DFT results

| formula | space group | system | theory | remark | result | lab value |
|---|---|---|---|---|---|---|
| L10 CuNi | P4/mmm | +3% uniaxial strain along [100] | GGA-PBEsol | - | unit-cell parameter c 3.467 Å; calculated density 9.324 g/cm3; ⟨d_NN⟩ 2.472 Å; shortest Cu–neighbor distance in the first coordination shell 2.472 Å; first-shell Cu bond distance (max.) 2.540 Å; mean lateral strain ε_lat -1.048 % | - |
| NbMoS3Se | P3m1 | -1.2% biaxial strain in the (10-10) plane | rev-vdW-DF2 | - | unit-cell parameter c 12.18 Å; calculated density 5.370 g/cm3; ⟨d_NN⟩ 2.457 Å; shortest Se–neighbor distance in the first coordination shell 2.537 Å; first-shell Se bond distance (max.) 2.547 Å; strain perpendicular to the (10-10) plane 0.423 % | - |
| FeAg | R-3m | -0.8% biaxial strain in the (10-10) plane | GGA-PBE | - | unit-cell parameter c 13.77 Å; calculated density 9.065 g/cm3; ⟨d_NN⟩ 2.726 Å; shortest Fe–neighbor distance in the first coordination shell 2.726 Å; first-shell Fe bond distance (max.) 2.791 Å; strain perpendicular to the (10-10) plane 0.720 % | - |
| ScTlS2 | P6_3/mmc | +1% biaxial strain in the (10-10) plane | r²SCAN | - | unit-cell parameter c 15.11 Å; calculated density 5.532 g/cm3; ⟨d_NN⟩ 2.752 Å; shortest Tl–neighbor distance in the first coordination shell 3.210 Å; first-shell Tl bond distance (max.) 3.222 Å; strain perpendicular to the (10-10) plane -0.622 % | unstrained ScTlS2 (P63/mmc): a = 3.761, c = 14.942 Å (powder) |
| Cd3STe2 | I-4m2 | +1% biaxial strain in the (100) plane | GGA-PBE | - | unit-cell parameter c 19.15 Å; calculated density 5.295 g/cm3; ⟨d_NN⟩ 2.735 Å; shortest S–neighbor distance in the first coordination shell 2.628 Å; first-shell S bond distance (max.) 2.642 Å; strain perpendicular to the (100) plane -0.848 % | - |
| Li3Ag3Sn2 | R3m | +0.5% uniaxial strain along [1-100] | r²SCAN | - | unit-cell parameter c 22.80 Å; calculated density 6.803 g/cm3; ⟨d_NN⟩ 2.813 Å; shortest Sn–neighbor distance in the first coordination shell 2.799 Å; first-shell Sn bond distance (max.) 3.367 Å; mean lateral strain ε_lat -0.311 % | - |
| Ru2Ir2Cu3Al7 | P4mm | +2.4% biaxial strain in the (100) plane | GGA-PBE | - | unit-cell parameter c 21.25 Å; calculated density 8.235 g/cm3; ⟨d_NN⟩ 2.597 Å; shortest Ir–neighbor distance in the first coordination shell 2.583 Å; first-shell Ir bond distance (max.) 3.092 Å; strain perpendicular to the (100) plane -1.784 % | - |
| Ru4GeSi3 | R3 | +1.2% biaxial strain in the (11-20) plane | GGA-PBEsol | - | unit-cell parameter c 8.352 Å; calculated density 8.695 g/cm3; ⟨d_NN⟩ 2.396 Å; shortest Si–neighbor distance in the first coordination shell 2.381 Å; first-shell Si bond distance (max.) 3.005 Å; strain perpendicular to the (11-20) plane -0.855 % | - |
| ordered SrZr0.5Ti0.5O3 | I4/m | +3% biaxial strain in the (110) plane | GGA-PBE | - | unit-cell parameter c 8.401 Å; calculated density 4.958 g/cm3; ⟨d_NN⟩ 2.146 Å; shortest Zr–neighbor distance in the first coordination shell 2.079 Å; first-shell Zr bond distance (max.) 2.148 Å; strain perpendicular to the (110) plane -1.620 % | - |
| NiFeO3 | R32 | - | GGA-PBE | doubtful | unit-cell parameter c 13.40 Å | - |
| ordered Hf0.75Zr0.25O2 | I-42m | -2.4% biaxial strain in the (100) plane | GGA-PBE | - | unit-cell parameter c 10.23 Å; calculated density 9.607 g/cm3; ⟨d_NN⟩ 2.065 Å; shortest O–neighbor distance in the first coordination shell 2.062 Å; first-shell O bond distance (max.) 2.078 Å; strain perpendicular to the (100) plane 0.949 % | - |
| AgAuF4 | I4/mcm | - | r²SCAN | doubtful | unit-cell parameter c 10.77 Å; ⟨d_NN⟩ 2.049 Å | a = 5.791, c = 10.817 Å (diffraction) |
| Sn4Si4C5Ge3 | P3m1 | +0.75% biaxial strain in the (10-10) plane | rev-vdW-DF2 | - | unit-cell parameter c 27.13 Å; calculated density 5.104 g/cm3; ⟨d_NN⟩ 2.109 Å; shortest Ge–neighbor distance in the first coordination shell 2.284 Å; first-shell Ge bond distance (max.) 2.751 Å; strain perpendicular to the (10-10) plane -0.282 % | - |
| ScHf4N5 | I4/m | -2% uniaxial strain along [110] | GGA-PBE | - | unit-cell parameter c 4.533 Å; calculated density 12.00 g/cm3; ⟨d_NN⟩ 2.234 Å; shortest Hf–neighbor distance in the first coordination shell 2.232 Å; first-shell Hf bond distance (max.) 2.275 Å; mean lateral strain ε_lat 0.452 % | - |
| NiCuAl2 | P4/mmm | -1% biaxial strain in the (100) plane | GGA-PBEsol | - | unit-cell parameter c 5.828 Å; calculated density 6.000 g/cm3; ⟨d_NN⟩ 2.494 Å; shortest Cu–neighbor distance in the first coordination shell 2.549 Å; first-shell Cu bond distance (max.) 2.930 Å; strain perpendicular to the (100) plane 1.568 % | - |
| ordered NaMnP0.25As0.75 | P4mm | +1.6% biaxial strain in the (100) plane | GGA-PBEsol | - | unit-cell parameter c 14.17 Å; calculated density 4.129 g/cm3; ⟨d_NN⟩ 2.638 Å; shortest Na–neighbor distance in the first coordination shell 3.033 Å; first-shell Na bond distance (max.) 3.545 Å; strain perpendicular to the (100) plane -0.608 % | - |
| SiGeC2 | P-6m2 | -1.5% biaxial strain in the (10-10) plane | rev-vdW-DF2 | - | unit-cell parameter c 6.829 Å; calculated density 3.525 g/cm3; ⟨d_NN⟩ 1.817 Å; shortest C–neighbor distance in the first coordination shell 1.816 Å; first-shell C bond distance (max.) 1.828 Å; strain perpendicular to the (10-10) plane 0.519 % | - |
| TiNi2AuZn2 | P4mm | -1.6% biaxial strain in the (100) plane | GGA-PBE | - | unit-cell parameter c 9.378 Å; calculated density 9.867 g/cm3; ⟨d_NN⟩ 2.567 Å; shortest Ti–neighbor distance in the first coordination shell 2.570 Å; first-shell Ti bond distance (max.) 3.041 Å; strain perpendicular to the (100) plane 2.876 % | - |
| Ti2TaNi2Al11 | P4mm | +3% biaxial strain in the (100) plane | GGA-PBE | - | unit-cell parameter c 16.34 Å; calculated density 4.580 g/cm3; ⟨d_NN⟩ 2.714 Å; shortest Ni–neighbor distance in the first coordination shell 2.543 Å; first-shell Ni bond distance (max.) 3.002 Å; strain perpendicular to the (100) plane -2.164 % | - |
| anatase TiO2 | I41/amd | +3% biaxial strain in the (100) plane | r²SCAN | - | unit-cell parameter c 9.871 Å; calculated density 3.749 g/cm3; ⟨d_NN⟩ 1.921 Å; shortest Ti–neighbor distance in the first coordination shell 1.908 Å; first-shell Ti bond distance (max.) 2.083 Å; strain perpendicular to the (100) plane -2.490 % | unstrained TiO2 (anatase, I41/amd): a = 3.784, c = 9.515 Å, density = 3.9 g/cm³ (theoretical density) |
| Al4HfZrC5 | R3m | +0.75% uniaxial strain along [11-20] | GGA-PBE | - | unit-cell parameter c 41.01 Å; calculated density 5.471 g/cm3; ⟨d_NN⟩ 2.091 Å; shortest C–neighbor distance in the first coordination shell 1.949 Å; first-shell C bond distance (max.) 2.391 Å; mean lateral strain ε_lat -0.166 % | - |
| ordered ZnS0.5Se0.5 | P-4m2 | -1.5% biaxial strain in the (100) plane | GGA-PBEsol | - | unit-cell parameter c 5.415 Å; calculated density 4.920 g/cm3; ⟨d_NN⟩ 2.344 Å; shortest Zn–neighbor distance in the first coordination shell 2.319 Å; first-shell Zn bond distance (max.) 2.414 Å; strain perpendicular to the (100) plane 1.209 % | - |
| MgAg6 | I4/mmm | +0.5% uniaxial strain along [100] | GGA-PBEsol | - | unit-cell parameter c 27.50 Å; calculated density 9.424 g/cm3; ⟨d_NN⟩ 2.853 Å; shortest Mg–neighbor distance in the first coordination shell 2.858 Å; first-shell Mg bond distance (max.) 2.941 Å; mean lateral strain ε_lat -0.209 % | - |
| Li2CuTeS3I | Cm | - | GGA-PBE | doubtful | unit-cell parameter c 5.802 Å | - |
| trigonal Mg3Sb2 | - | -2% biaxial strain in the (10-10) plane | GGA-PBEsol | - | unit-cell parameter c 7.041 Å; calculated density 4.158 g/cm3; ⟨d_NN⟩ 2.855 Å; shortest Sb–neighbor distance in the first coordination shell 2.813 Å; first-shell Sb bond distance (max.) 3.134 Å; strain perpendicular to the (10-10) plane 1.924 % | unstrained Mg3Sb2 (La2O3 type, P-3m1): a = 4.582, c = 7.243 Å (alpha form); unstrained Mg3Sb2 (P-3m1): density = 3.99 g/cm³ |
| calcite-type MnCO3 | - | -0.5% biaxial strain in the (10-10) plane | r²SCAN | - | unit-cell parameter c 15.44 Å; calculated density 3.760 g/cm3; ⟨d_NN⟩ 1.468 Å; shortest C–neighbor distance in the first coordination shell 1.291 Å; first-shell C bond distance (max.) 1.291 Å; strain perpendicular to the (10-10) plane 0.427 % | unstrained MnCO3 (rhodochrosite, R-3c): c = 15.689 Å (hexagonal setting, powder XRD), density = 3.72 g/cm³ |
| Ba3ZrTi2Se9 | P4mm | +2.4% biaxial strain in the (100) plane | GGA-PBEsol | - | unit-cell parameter c 15.59 Å; calculated density 5.451 g/cm3; ⟨d_NN⟩ 2.680 Å; shortest Zr–neighbor distance in the first coordination shell 2.527 Å; first-shell Zr bond distance (max.) 2.909 Å; strain perpendicular to the (100) plane -2.634 % | - |
| BaYCuCoO5 | P4mm | +1% uniaxial strain along [100] | GGA-PBEsol | - | unit-cell parameter c 7.406 Å; calculated density 6.586 g/cm3; ⟨d_NN⟩ 2.039 Å; shortest Cu–neighbor distance in the first coordination shell 1.914 Å; first-shell Cu bond distance (max.) 1.940 Å; mean lateral strain ε_lat -0.330 % | - |
| GeS | R3m | -1.5% biaxial strain in the (0001) plane | GGA-PBEsol | doubtful | unit-cell parameter c 9.554 Å; first-shell S bond distance (max.) 2.801 Å | - |
| Zr5S2Se8 | P-3m1 | - | PBE+D3(BJ) | doubtful | unit-cell parameter c 29.79 Å | - |
| NaLiTaVO6 | R3 | -2.4% biaxial strain in the (11-20) plane | LDA | - | unit-cell parameter c 13.04 Å; calculated density 5.963 g/cm3; ⟨d_NN⟩ 1.864 Å; shortest V–neighbor distance in the first coordination shell 1.717 Å; first-shell V bond distance (max.) 1.775 Å; strain perpendicular to the (11-20) plane 2.162 % | - |
| CuAu-ordered In0.5Ga0.5Sb | - | -2.4% uniaxial strain along [100] | GGA-PBEsol | - | unit-cell parameter c 6.394 Å; calculated density 5.697 g/cm3; ⟨d_NN⟩ 2.693 Å; shortest Sb–neighbor distance in the first coordination shell 2.655 Å; first-shell Sb bond distance (max.) 2.798 Å; mean lateral strain ε_lat 0.642 % | - |